Calculated properties

As measured, TlTiO(PO4) (Pna21) has a volume of 13.72 Å³/atom (293 K, diffraction). According to r2SCAN0, KTP-type thallium titanyl phosphate has an average volume per atom of 13.7 Å³ per atom. At the r2SCAN level, N3 P1 Zn2 (No. 36) shows an average volume per atom of 10.4 Å³ per atom. When MnGeO3 (Pbca) is measured, the volume is 12.20 Å³/atom (diffraction). At the revPBE level, manganese metagermanate (No. 61) shows an average volume per atom of 13.2 Å³ per atom. When KI (Fm-3m) is measured, the volume is 44.09 Å³/atom (diffraction). According to SCAN, KI (Fm-3m) has an average volume per atom of 43.8 Å³ per atom. At the BLYP level, Ca1 Zn2 (No. 74) shows an average volume per atom of 23.2 Å³ per atom. In experiments on YIr2 (Fd-3m), the volume is 17.75 Å³/atom (diffraction). According to PBEsol, C15 YIr$_2$ has an average volume per atom of 17.5 Å³ per atom. According to r2SCAN, sphalerite-type copper monofluoride has an average volume per atom of 13.6 Å³ per atom. As measured, KBr (Fm-3m) has a volume of 35.69 Å³/atom (diffraction). According to HSE06+D3, B1 potassium bromide has an average volume per atom of 34.1 Å³ per atom.